Computed values

RbSbTe₂ [Fd3̄m, No. 227] by r²SCAN+rVV10 => mean atomic volume 36.8 Å3/atom
MgTi2O2 [R-3m] by r2SCAN meta-GGA => mean atomic volume 11.0 Å3/atom
NbSr₂N₃ [Cmc2₁, No. 36] by DFT (PBE) => mean atomic volume 19.0 Å3/atom
SnPtMg [P4₂/mmc, No. 131] by r2SCAN meta-GGA => mean atomic volume 20.9 Å3/atom
LaNaTe₂ [R3̄m, No. 166] by HSE06 hybrid DFT => mean atomic volume 34.9 Å3/atom
zincblende AgI by r²SCAN+rVV10 => mean atomic volume 34.8 Å3/atom; vs expt.: volume 34.31 Å³/atom (diffraction)
B2 BeRh by r2SCAN meta-GGA => mean atomic volume 10.6 Å3/atom
TaCsNF₃ [P6̄2m, No. 189] by r²SCAN+rVV10 => mean atomic volume 17.9 Å3/atom
Nb₃TiLi₂N₆ [Pmm2, No. 25] by r2SCAN meta-GGA => mean atomic volume 9.9 Å3/atom
Sc₂Ba₃O₅Te [P4/mmm, No. 123] by r2SCAN meta-GGA => mean atomic volume 19.1 Å3/atom
NbP3 [Pnma] by r2SCAN meta-GGA => mean atomic volume 17.7 Å3/atom
KBeAs [P63/mmc] by r2SCAN meta-GGA => mean atomic volume 22.6 Å3/atom
Ti₂ScNaO₆ [P2₁/m, No. 11] by HSE06 hybrid DFT => mean atomic volume 10.3 Å3/atom
LiPH₂Se₂ [C2/m, No. 12] by r²SCAN+D4 => mean atomic volume 18.4 Å3/atom
AlNb₄C₃ MAX phase by r2SCAN meta-GGA => mean atomic volume 13.0 Å3/atom
W9Al2Si [Immm] by r2SCAN meta-GGA => mean atomic volume 15.4 Å3/atom